TaNbO5 in P21/m, (010) surface, 3.8 Å film / DFT-r2SCAN (remark: doubtful: it includes the strain energy of another functional's geometry) / surface energy 0.6 J m-2
Y3Sc4N7 in R3m, Sr substituting for Y (site 3 of 3), 1 in 9 / DFT-r2SCAN / substitution energy E_sub 4.0 eV
ZnGeN2 in R3m, (11-20) surface, 6.4 Å film / DFT-PBEsol (remark: doubtful: it includes the strain energy of another functional's geometry) / surface energy 1.3 J m-2
Hf₂ZrSnSe₈, 2D sheet / DFT-r2SCAN / work function Φ 6.1 eV
TaNbC₂ in #187 / DFT-PBE / density of states N(E) averaged over approximately EF ± 0.2 eV 0.841 states/eV per atom / average vF 3.289 10⁵ m/s / shear modulus (VRH average) 118.5 GPa / aggregate Young's modulus Y (VRH) 311.8 GPa / elastic stiffness coefficient c11 481.8 GPa / elastic stiffness coefficient c12 175.1 GPa
NbWTi₂O₈ in #8, neutral interstitial fluorine atom (Fᵢ), relative to the pure elements, supercell of 36 atoms / DFT-r2SCAN / formation energy -1.7 eV
TaSeTe in #160, bismuth substitutional on selenium (BiSe), 14.3% Bi-doped / PBE+D3(BJ) / density of states N(E) averaged over approximately EF ± 0.4 eV 0.555 states/eV per atom
gamma-gallium monoselenide in #160, 2D sheet, 3L / PBE0@PBE / theoretical minimum direct band gap 2.584 eV [experimental value: GaSe (R3m): band gap 2.3 eV (film, doped, 3 layers, 77 K, Scanning tunnelling spectroscopy)]
Sn₃SiO₈ in #65, neutral vacancy on the oxygen sublattice (VO) (next to 3 Sn), 24-atom host supercell / PBE0@PBE / theoretical largest Eg near the Fermi energy 2.865 eV / theoretical HOMO-LUMO energy gap ΔEHL 2.865 eV
Sc2AlInGa2N6 in C2 / r2SCAN+rVV10 (remark: doubtful: it includes the strain energy of another functional's geometry) / Sc₂AlIn₃N₆–Sc₂AlGa₃N₆ mixing energy (C2/m endmembers as reference) 25.73 meV atom⁻¹
Ta₂AsP in #187, (112̄0) surface, slab thickness = 10.0 Å / DFT-PBEsol / avg. NN distance rNN 2.503 angstrom / distance between the top and bottom atomic planes of the slab 8.812 angstrom / minimum nearest-neighbour distance 2.439 angstrom
SiSn in #51, antimony substitutional on tin (SbSn), 1 in every 16 substituted / DFT-PBE / density of states N(E) averaged over approximately EF ± 0.4 eV 0.166 states/eV per atom